First-principles data

Q: What does PBEsol give for SrRh2Sb2 in P4/nmm?
A: The volume per atom is 21.6 Å³ per atom.

Q: What does r2SCAN give for Ni2BO4 in Fd-3m?
A: The volume per atom is 8.0 Å³ per atom.

Q: What does r2SCAN+U+rVV10 give for AlMoO3 in R-3?
A: The volume per atom is 10.1 Å³ per atom.

Task: estimate the HSE06 result for Ga5P3Se3 in I2_12_12_1.
Answer: volume per atom 22.5 Å³ per atom

Experiment gives LaPO4 (P21/c) a volume of 12.74 Å³/atom (diffraction).
Task: estimate the r2SCAN result for LaPO4 in P6422.
Answer: volume per atom 16.3 Å³ per atom

Q: What does r2SCAN give for VSbO3 in R-3?
A: The volume per atom is 15.6 Å³ per atom.

Q: What does r2SCAN+D4 give for Ge2O3Cl2 in Ccc2?
A: The volume per atom is 22.2 Å³ per atom.

Task: estimate the r2SCANh result for Mg4TiSiO8 in P2_1/m.
Answer: volume per atom 10.7 Å³ per atom

Q: What does r2SCAN+U give for La3FeO5 in Cm?
A: The volume per atom is 17.6 Å³ per atom.

Q: What does HSEsol give for LuAgS2 in R-3m?
A: The volume per atom is 20.1 Å³ per atom.

Measurements on MoCl3 (C2/c) find a volume of 22.32 Å³/atom (diffraction).
Q: What does r2SCAN give for MoCl3 in Pmmn?
A: The volume per atom is 26.7 Å³ per atom.

Task: estimate the r2SCAN result for NaSr2AuO4 in P4/mmm.
Answer: volume per atom 14.8 Å³ per atom

Q: What does HSE06 give for CaTaF7 in Imma?
A: The volume per atom is 22.5 Å³ per atom.

Q: What does r2SCAN give for CaIr4Zn2As2 in I4/mmm?
A: The volume per atom is 16.1 Å³ per atom.

In experiments on NaAg(NO2)2 (F222), the volume is 14.32 Å³/atom (diffraction).
Task: estimate the r2SCAN result for NaAg(NO2)2 in Cm.
Answer: volume per atom 13.3 Å³ per atom

Task: estimate the r2SCAN+rVV10 result for BaZrN2 in R-3m.
Answer: volume per atom 15.8 Å³ per atom

Experimentally, CrTe (P63/mmc) has a volume of 21.31 Å³/atom (diffraction).
Q: What does PBE give for NiAs-type CrTe in P63/mmc?
A: The volume per atom is 23.2 Å³ per atom.

Q: What does r2SCAN+U give for AgMnO2 in C2/m?
A: The volume per atom is 12.6 Å³ per atom.

Task: estimate the r2SCAN result for ScIr4Zn3 in Im-3m.
Answer: volume per atom 14.2 Å³ per atom

Q: What does r2SCAN+rVV10 give for Cs2LuCrS4 in R-3m?
A: The volume per atom is 25.0 Å³ per atom.

When LuCu2In (Fm-3m) is measured, the volume is 17.24 Å³/atom (diffraction).
Q: What does PBE give for Heusler LuCu2In?
A: The volume per atom is 17.7 Å³ per atom.

Task: estimate the r2SCAN result for CuMg4Ni2O8 in P-1.
Answer: volume per atom 9.7 Å³ per atom

Task: estimate the r2SCAN result for ScMgRuCu in F-43m.
Answer: volume per atom 15.7 Å³ per atom

Q: What does PBE0 give for Ba3Mg2(CO3)4(C2O4) in P-1?
A: The volume per atom is 12.7 Å³ per atom.

Experimentally, NaMgAs (P4/nmm) has a volume of 23.18 Å³/atom (diffraction).
Q: What does rev-vdW-DF2 give for NaMgAs in P4/nmm?
A: The volume per atom is 22.9 Å³ per atom.

Task: estimate the r2SCAN result for Mo2TcB2 in P4/mbm.
Answer: volume per atom 11.1 Å³ per atom

Q: What does r2SCAN+rVV10 give for KPSe2S in Immm?
A: The volume per atom is 27.7 Å³ per atom.

Q: What does r2SCAN+rVV10 give for TiP2O6 in P2_1/c?
A: The volume per atom is 12.7 Å³ per atom.

Q: What does r2SCAN give for Lu2BeO4 in Fddd?
A: The volume per atom is 11.6 Å³ per atom.

Q: What does r2SCAN give for Co3Pt in R-3m?
A: The volume per atom is 12.0 Å³ per atom.

Q: What does r2SCAN+rVV10 give for HfOSe in R-3m?
A: The volume per atom is 17.7 Å³ per atom.

Experiment gives MnPdSb (F-43m) a volume of 20.16 Å³/atom (diffraction).
Task: estimate the r2SCAN+rVV10 result for half-Heusler MnPdSb.
Answer: volume per atom 19.7 Å³ per atom